First-principles data

| Formula | Symmetry | Functional | Volume per atom [Å3/atom] | expt. |
|---|---|---|---|---|
| RhGe | Pnma | DFT (PBE) | 15.5 | volume 15.01 Å³/atom (diffraction) |
| ordered Hf$_{0.5}$Zr$_{0.5}$Si | Pmn2$_1$ | PET-OMAD-S (machine-learned potential) | 17.0 | - |
| ordered Sn$_{0.125}$Ge$_{0.125}$Si$_{0.75}$O$_2$ | C2/m | DFT (LDA) | 8.4 | - |
| SnSSe | Imma | DFT (PBEsol) | 24.7 | - |
| ordered Pb$_2$Sn$_{0.25}$Si$_{0.25}$Ge$_{0.5}$ | I4/mmm | SevenNet-l3i5 (machine-learned potential) | 31.6 | - |
| rock-salt ZrC | Fm$\bar{3}$m | rev-vdW-DF2 | 12.9 | volume 12.98 Å³/atom (298 K, diffraction) |
| Co5Ni3Ge5Si3 | Pm | SevenNet-0 (machine-learned potential) | 12.7 | - |
| As$_2$Se$_3$ | P2$_1$/c | SevenNet-l3i5+D3(BJ) (machine-learned potential) | 23.9 | volume 25.93 Å³/atom (diffraction) |
| W$_2$MoS$_6$O$_3$ | Cmmm | DFT (PBE) | 23.1 | - |
| CdH2 | Fm-3m | DFT (r2SCAN) | 10.8 | - |
| Sn$_3$Se$_2$S$_4$ | P$\bar{1}$ | DFT (LDA) | 22.8 | - |
| AlB$_3$N$_4$ | P$\bar{4}$3m | rev-vdW-DF2 | 7.1 | - |